Simulation summary

[r2SCAN] Ca3Ti2O7 (Imm2): static relative permittivity = 76.0; vs experimental value: Ca3Ti2O7 (Cmc21): static permittivity 46 (ceramic, microwave frequency)
[r2SCAN] MgS (F-43m): static relative permittivity = 6.2; vs experimental value: MgS (rock salt, Fm-3m): static permittivity 11
[r2SCAN] orthorhombic Cu3Ni (Cmmm, No. 65): superconducting Tc (mu* = 0.10) = 0.00 K, superconducting Tc (mu* = 0.16) = 0.00 K
[r2SCAN+rVV10] rhombohedral HgK2Rb2Sb2 (R-3m, No. 166), temp. 300 K: frequency at 50% cumulative lattice thermal conductivity = 20 1/cm, frequency at 90% cumulative lattice thermal conductivity = 51 1/cm
[r2SCAN] ZrP2O7 (Pnnm) (remark: has imaginary modes): high-frequency dielectric constant ε∞ = 2.68, refractive index n = 1.64, birefringence magnitude = 0.028, below-bandgap Fresnel reflectance = 0.058, high-frequency polarizability α∞ = 13.4 Å³ per formula unit, max. polar LO freq. = 1278 1/cm
[r2SCAN with spin–orbit coupling] monoclinic La2Si2O7 (C2/m, No. 12), conduction electrons: absolute Seebeck coefficient S(T = 600 K) at doping level N = 1e+18 cm⁻³ = -546 μV/K, absolute Seebeck coefficient S(T = 600 K) at doping level N = 1e+19 cm⁻³ = -349 μV/K, absolute Seebeck coefficient S(T = 600 K) at doping level N = 1e+20 cm⁻³ = -169 μV/K, absolute Seebeck coefficient S(T = 600 K) at doping level N = 1e+21 cm⁻³ = -65 μV/K
[r2SCAN] orthorhombic AgSCN: mean atomic volume = 20.2 Å³ per atom; vs experimental value: volume 20.16 Å³/atom (diffraction)
[r2SCAN] YHfSbO6 (P-31c): phonon free energy at 50 K = 67 meV/atom, phonon free energy at 100 K = 66 meV/atom, phonon free energy at 200 K = 57 meV/atom, phonon free energy at 298 K = 41 meV/atom, phonon free energy at 600 K = -45 meV/atom, phonon free energy at 1000 K = -213 meV/atom